Within PBE+D3(BJ), trigonal Bi<sub>5</sub>SbSe<sub>6</sub> [No. 156] (under +6.75% shear between [1-100] and [0001]) is found to have an energy relative to the unstrained structure of 14.61 meV atom⁻¹ and a shearing stress of 2.452 GPa. trigonal Mg<sub>3</sub>Cu<sub>5</sub>S<sub>7</sub>Se [No. 156] was studied in optB88-vdW, where its average DOS within approximately ±0.4 eV of the Fermi level equals 0.560 states/eV per atom. Within GGA-PBEsol, orthorhombic KRbFBr [No. 47] (under 1 GPa) is found to have a unit-cell parameter a of 3.744 Å, a lattice constant b of 4.900 Å, a lattice constant c of 5.531 Å, a calculated density of 3.657 g/cm3, an average nearest-neighbour interatomic distance of 3.083 Å and a smallest first-neighbour distance of potassium of 3.083 Å. TiSiC2 [R3m] (+2% biaxial strain in the (0001) plane) was studied in optB88-vdW (remark: doubtful), where its CBM effective mass equals 1.01 m0. Within GGA-PBEsol, orthorhombic ordered AlAs<sub>0.5</sub>Sb<sub>0.5</sub> [No. 21] is found to have a compression modulus of 62 GPa. monoclinic magnesium metasilicate [No. 8] (+0.75% equibiaxial strain in (100)) was studied in SevenNet-0 (machine-learned potential) (remark: doubtful: it relaxed to a cell whose proportions differ from the given one's by over 8%), where its volume per atom equals 11 A^3/atom. Measurements on unstrained MgSiO3 (Pbca) find a volume of 10.43 Å³/atom (diffraction). Tl-2201 (Tl-2201) [No. 139] ([001] axis strained uniaxially by -1%) was studied in GGA-PBEsol, where its volume per atom equals 16 A^3/atom. As measured, unstrained Tl2Ba2CuO6 (Cmce) has a volume of 15.87 Å³/atom (diffraction). Within CHGNet 0.3.0 (machine-learned potential), monoclinic Zr<sub>2</sub>TiPtSi<sub>4</sub> [No. 6] is found to have a volume per atom of 17 A^3/atom. Within PBEsol+D3(BJ), Zn3S2Se [P3m1] (P3m1 order with 17% unlike pairs) is found to have a heat of formation of -0.8 eV/atom. tetragonal CoNiRhAl [No. 119] was studied in LAK, where its magnetic moment equals 0.7 μB/atom. rock-salt SiC [Fm-3m] was studied in PET-OMat-S (machine-learned potential), where its energy per atom referenced to the R3m structure equals 753.8 meV atom⁻¹. Within GGA-PBE, AuIn2 [Fm-3m] is found to have a volume per atom of 25 A^3/atom. Experiment gives it a volume of 22.91 Å³/atom (diffraction). Within GGA-PBEsol, monoclinic Ta<sub>2</sub>Nb<sub>5</sub>C<sub>7</sub> [No. 12] (C2/m site ordering, fraction of unlike pairs = 33%) is found to have a unit-cell parameter a of 10.43 Å, a lattice constant b of 3.140 Å, a lattice constant c of 9.442 Å, a calculated density of 9.825 g/cm3, an average nearest-neighbour interatomic distance of 2.215 Å and a lattice angle β of the conventional cell of 95.67 deg. trigonal ordered In<sub>0.125</sub>Ga<sub>0.875</sub>Se [No. 156] (under +2.4% shear between [1-100] and [0001]) was studied in PBE+D3(BJ), where its CBM effective mass equals 0.10 m0. monoclinic lithium manganese(III) oxide [No. 13] (under 2 GPa) was studied in GGA-PBE, where its calculated band gap E<sub>g</sub> equals 1.2 eV. monoclinic InGa<sub>5</sub>As<sub>3</sub>Sb<sub>3</sub> [No. 8] (under +4.5% shear between [100] and [010]) was studied in SevenNet-0 (machine-learned potential), where its energy relative to the unstrained structure equals 2.948 meV atom⁻¹ and its shearing stress equals 0.755 GPa. Within GGA-PBE, orthorhombic ZrRu<sub>2</sub>Nb<sub>2</sub>N<sub>5</sub> [No. 44] is found to have a calculated density of 8.583 g/cm3, an average nearest-neighbour interatomic distance of 2.161 Å, a unit-cell parameter a of 3.256 Å, a lattice constant b of 4.382 Å, a lattice constant c of 14.89 Å and an average distance from the Ru site to its 6 nearest neighbors of 2.169 Å. trigonal GeSSe [No. 164] was studied in DFT-LDA, where its wavenumber of the lowest-lying optical phonon at the Brillouin zone centre (negative if imaginary) equals 28.46 cm^-1. Within PBE0, monoclinic NaLaZr<sub>2</sub>O<sub>6</sub> [No. 8] is found to have a calculated minimum direct band gap of 6.158 eV. Within HSE, tetragonal ordered SrZr<sub>0.5</sub>Ti<sub>0.5</sub>O<sub>3</sub> [No. 123] is found to have a calculated minimum direct band gap of 3.926 eV. Within GGA-PBEsol, monoclinic Ti<sub>6</sub>CN<sub>5</sub> [No. 10] (under +3.38% shear between [010] and [100]) is found to have an average nearest-neighbour interatomic distance of 2.086 Å, a smallest first-neighbour distance of titanium of 2.077 Å and a maximum distance from Ti to its first-shell neighbors of 2.150 Å. Within GGA-PBEsol, tetragonal Ti<sub>2</sub>CrMoAl<sub>12</sub> [No. 123] ([100] axis strained uniaxially by +1.5%) is found to have a volume per atom of 15 A^3/atom. orthorhombic ordered Mg<sub>0.5</sub>Cd<sub>0.5</sub>SnS<sub>2</sub> [No. 38] was studied in MACE-MPA-0 (machine-learned potential) (remark: without LO-TO splitting), where its highest phonon wavenumber at q = 0 (without LO–TO splitting) equals 295 cm^-1. Sr3CaSi8 [R32] was studied in GGA-PBE, where its volume per atom equals 23 A^3/atom.